- WAlN2 (P3m1): PBEsol elastic constant C13 161.6 GPa, elastic constant C33 581.2 GPa, elastic constant C44 71.10 GPa, Poisson's ratio (Voigt–Reuss–Hill average) 0.321, longitudinal sound velocity vl (polycrystalline) 6.620 km/s, polycrystalline transverse sound velocity 3.399 km/s
- α-PbO2-type GeO2 (Pbcn): RPBE calculated Eg (direct) 1.954 eV; vs expt.: GeO2 (rutile, P42/mnm): band gap 4.68 eV (10 K, optical absorption)
- ScInSiGeO7 (P1), neutral point defect v_O (site 6 of 7), 33-atom cell, μi = μi(pure element): r2SCAN+D3(BJ)-ATM formation energy 5.9 eV
- MgCd2S2Se (P3m1), (11-20) surface, 4.2 Å film: PBEsol+D3 E_vac − E_VBM 6.1 eV
- Au4In7Sb (Amm2), neutral point defect Au_In (site 3 of 5), 24 atoms per supercell: PBEsol average outward relaxation of the first-neighbor shell around the defect -0.043 Å, maximum change in position of a host atom 0.111 Å
- TiN (titanium nitride), (110) surface slab, ~8 Å thick, outermost Ti replaced by Hf: PBE+rVV10L near-Fermi-level density of states (DOS, window half-width ≈ 0.2 eV) 0.548 states/eV per atom
- Sc6GaTe2 (P-62m), neutral point defect v_Sc (12-fold site), 27 atoms per supercell: PBEsol average outward relaxation of the first-neighbor shell around the defect -0.137 Å, maximum change in position of a host atom 1.017 Å
- Se7S (I4/mmm): PBE average volume per atom 22 Å³/atom